G₀W₀@r2SCAN+U gives barium manganite (BaMnO3) (space group P63mc, No. 186) (at the r2SCAN+U geometry) a calculated minimum vertical gap between the valence and conduction bands of 4.21 eV. PBE+D3 gives W2BiErO9 (space group Pnma, No. 62) an enthalpy of formation of -2.35 eV per atom. HSE06+D3 gives Cr3Si (space group Pm-3n) an enthalpy of formation of -0.08 eV per atom. Experiment gives it a formation enthalpy of -138.1 kJ/mol, or -0.3578 eV/atom (A15). AM05 predicts that Cs2Sb (space group Pnma) (remark: it relaxed far from the starting structure) has a cell volume per atom of 49.0 Å^3/atom. Measurements on it find a volume of 46.27 Å³/atom (diffraction). revPBE predicts that C15 cerium dialuminide has a net magnetization of 0.32 Bohr magnetons per atom. PBE+D3 predicts that tetragonal scheelite bismuth vanadate (space group I41/a, No. 88) has an enthalpy of formation of -1.99 eV per atom. MS2 gives cesium manganese bromide (CsMnBr3) (space group P63/mmc, No. 194) a G_iso of 6.17 GPa, an isotropic modulus of elasticity E of 16.1 GPa, a ν_iso of 0.307, a stiffness matrix element C11 of 25.1 GPa, a stiffness matrix element C12 of 8.5 GPa and a stiffness matrix element C13 of 5.2 GPa. B3LYP gives zinc-blende ZnTe an ε_s of 11.2. In the lab, it shows a static permittivity of 10. AM05 gives ytterbium orthovanadate (YbVO4) (space group I41/amd, No. 141) (remark: without LO-TO splitting) an ω_max(Γ) of 888 cm⁻¹. Experiment gives it a highest zone-centre phonon of 898 cm⁻¹ (Raman). r²SCAN predicts that rock-salt lithium hydride has a maximum phonon frequency at Γ with the non-analytical term correction of 1130 cm⁻¹ and a longitudinal optical phonon frequency at the Γ point of 1130 cm⁻¹. As measured, LiH (Fm-3m) has a zone-centre LO phonon of 1120 cm⁻¹ (NaCl type, infrared reflectivity oscillator fit). BEEF-vdW gives ZrCuRbS3 (space group Cmcm, No. 63) an a-axis lattice constant of 3.801 angstrom, a b-axis length of 14.993 angstrom and a unit-cell parameter c of 9.888 angstrom. Experimentally, it has a = 3.76 Å (single crystal, 293 K, single-crystal X-ray diffraction, on the paper's own axes). PBEsol gives wolframite indium tantalate an enthalpy of formation of -2.41 eV per atom. optB86b-vdW gives lacunar spinel Nb4GaS8 a spin moment of niobium of 0.00 μ_B. RPBE gives eitelite Na2MgC2O6 an enthalpy of formation of -1.76 eV per atom. QSGW gives rutile-type magnesium hydride (geometry optimized with r2SCAN) a calculated VBM–CBM gap of 7.39 eV. QSGW gives antifluorite sodium telluride (lattice parameters and atomic positions from r2SCAN+rVV10) a calculated minimum vertical gap between the valence and conduction bands of 4.69 eV.